Simulation summary

| compound | space group | theory | remark | result | experiment |
|---|---|---|---|---|---|
| CsNaBa2I4 | P21/c | HSE06 | - | theoretical band gap 0.80 eV | - |
| thallium mercury scandium oxide (Tl3Hg3ScO3) | No. 12 | r²SCAN+rVV10 | - | theoretical band gap 0.42 eV | - |
| cesium tantalum fluoride (CsTaF6) | No. 225 | r2SCAN | - | density 2.97 g/cm³; cohesive energy 5.24 eV/atom | - |
| thallium bromide (TlBr) | No. 160 | HSE06 | - | theoretical band gap 2.77 eV | TlBr (cubic, Pm-3m): band gap = 2.68 eV (298 K) |
| RbPO3 | No. 57 | r2SCAN | - | volume 15.6 Å³ per atom | RbPO3 (P21/c): volume = 16.50 Å³/atom (diffraction) |
| Fe4B6O13 | No. 186 | r²SCAN+U | - | volume 8.7 Å³ per atom | - |
| NaSiH3 | No. 160 | PBE | - | volume 14.8 Å³ per atom | - |
| Cr5O9Cl6 | No. 146 | r²SCAN+rVV10 | - | density 2.57 g/cm³; energy above competing phases 81 meV/atom; cohesive energy 4.25 eV/atom | - |
| Na2CuP | Cmcm | DD-r²SCANH with spin-orbit coupling | - | excess of the least direct gap over the band gap by DD-r2SCANH 0.19 eV | - |
| AuTl2PTe4 | No. 121 | r²SCAN+rVV10 | - | formation energy -0.07 eV per atom | - |
| potassium magnesium fluoride (K3Mg2F7) | No. 139 | r2SCAN | - | theoretical least direct gap 7.87 eV | - |
| Ba2Ti2Nb3O9 | P4/mmm | r2SCAN | - | formation energy -2.92 eV per atom | - |
| cesium vanadium chloride (CsVCl3) | No. 194 | r²SCAN+rVV10 | - | theoretical least direct gap 2.61 eV | - |
| lithium zinc beryllium selenide (Li2ZnBe2Se4) | No. 121 | r²SCANh | - | theoretical band gap 3.08 eV | - |
| ThSeS | No. 62 | r²SCAN+rVV10 | without LO-TO splitting | highest zone-center phonon frequency 310 cm⁻¹ | - |
| CaBe2B2O6 | No. 2 | r²SCAN+rVV10 | - | formation energy -2.95 eV per atom | - |